DFT results

Formula & Space group & System & Theory & Remark & Result & experimental value \\
\hline
BaScLiTe3 & P21/m & - & WC & doubtful: it includes the strain energy of another functional's geometry & formation energy -1.43 eV per atom & - \\
Ag2YAsO4 & P2/m & - & MACE-MPA-0 (machine-learned potential) & - & formation energy -1.40 eV per atom & - \\
monoclinic Zn₄SiGeO₈ & C2/m & - & rigid-ion Morse (force field) & without LO-TO splitting & highest zone-center phonon 886 cm⁻¹ & - \\
tetragonal CoNiP & P4/nmm & - & WC & - & volume 10.7 Å³ per atom & - \\
hexagonal TlGaSSe & P6₃mc & +1.2% uniaxial strain parallel to [11-20] & rev-vdW-DF2 & - & volume 26.3 Å³ per atom & - \\
ScCd2TaO6 & P4/mmm & - & LDA & - & density of states within about 0.2 eV of the Fermi level 0.177 states/eV per atom & - \\
trigonal SrZrP₂O₈ & P-3m1 & - & PBEsol & - & theoretical band gap 3.72 eV & - \\
trigonal Al₆N₂P₃As & P3m1 & -1% biaxial strain parallel to (0001) & LDA & - & energy relative to the unstrained cell 2.156 meV/atom; mean in-plane stress, positive in tension -2.029 GPa & - \\
tetragonal BeMnS₂ & I-42d & pressure: 4.5 GPa & r2SCAN & - & theoretical band gap 2.66 eV & - \\
orthorhombic PbSnZnTe₃ & Imm2 & - & PET-OMat-S (machine-learned potential) & without LO-TO splitting & highest zone-center phonon 124 cm⁻¹ & - \\
monoclinic Fe₄Pt₃Ni & C2/m & - & PBEsol & - & formation energy -0.16 eV per atom & - \\
cubic Li₂LaRuO₆ & Fm-3m & - & SCAN & - & volume 14.7 Å³ per atom & - \\
rhombohedral TlIn₄I₅ & R-3m & - & PBEsol & - & bulk modulus 18 GPa & - \\
monoclinic SrTaF₇ & P2₁/m & - & HSE06 & - & theoretical band gap 7.83 eV & - \\
SrCuSBr & P4/nmm & - & r2SCAN & - & electron effective mass 0.36 electron masses & - \\
trigonal HfSn₂SSe₅ & P3m1 & -1.5% uniaxial strain parallel to [1-100] & B1WC & - & theoretical band gap 1.32 eV & - \\
tetragonal Hf₄ZrN₄ & I4/m & -1.5% biaxial strain parallel to (001) & HSE06 & - & energy relative to the unstrained cell 7.635 meV/atom; mean in-plane stress, positive in tension -5.316 GPa & - \\
triclinic C₁₀H₈N₂O₂Te & P-1 & - & optB88-vdW & doubtful: it includes the strain energy of another functional's geometry & formation energy -0.07 eV per atom & - \\
tetragonal Ta₂TiWCo₈ & P-4m2 & pressure: 2 GPa & N12 & - & magnetic moment 0.18 μB per atom & - \\
cubic VIr₃ & Pm-3m & pressure: 2 GPa & HISS+SOC & - & bulk modulus 392 GPa & - \\
triclinic C₂H₈ClN₅O & P-1 & -3% uniaxial strain parallel to [001] & SCAN0 & - & theoretical band gap 6.75 eV & - \\
orthorhombic FeNi₅ & Pmmm & +3.38% shear, axes [001] and [010] & MACE-MPA-0 (machine-learned potential) & - & energy relative to the unstrained cell 5.297 meV/atom; shear stress 4.529 GPa & - \\
cubic FeSi & Pm-3m & -1.5% uniaxial strain parallel to [001] & PBEsol & doubtful & mean Fermi velocity 1.680 10⁵ m/s & - \\
Sr2CaGa2As4 & C2/m & -1.2% biaxial strain in the (001) plane & MACE-MPA-0 (machine-learned potential) & - & volume 25.3 Å³ per atom & - \\
trigonal Pb₂SnSSe₂ & P-3m1 & - & PBEsol & - & formation energy -0.51 eV per atom & - \\
monoclinic Ru₂PdNiSiGe₃ & Pm & - & r2SCAN & - & volume 14.5 Å³ per atom & - \\
hexagonal diamond Si & P63/mmc & - & PET-OMat-S (machine-learned potential) & - & volume 20.4 Å³ per atom & Si (Fd-3m): volume 20.02 Å³/atom (diffraction) \\
orthorhombic Ti₆CrSb₂ & Amm2 & - & PBEsol & - & longest distance from Cr to its first shell of neighbours 2.438 Å & - \\
Nb2W4C3N3 & P3m1 & - & PET-OMat-S (machine-learned potential) & without LO-TO splitting & highest zone-center phonon 715 cm⁻¹ & - \\
rhombohedral Gd₂Rh₃Al & R-3m & - & HSE06 & - & theoretical band gap 0.00 eV & - \\
tetragonal Sc₂TiZnN & P4/mmm & -4.5% uniaxial strain parallel to [001] & PBEsol & - & density of states within about 0.2 eV of the Fermi level 0.677 states/eV per atom; energy relative to the unstrained cell 30.23 meV/atom; uniaxial stress, positive in tension -14.03 GPa & - \\
rhombohedral Sc₂InS & R-3m & -3% uniaxial strain parallel to [1-100] & r2SCAN+D3(BJ)-ATM & - & volume 20.3 Å³ per atom & - \\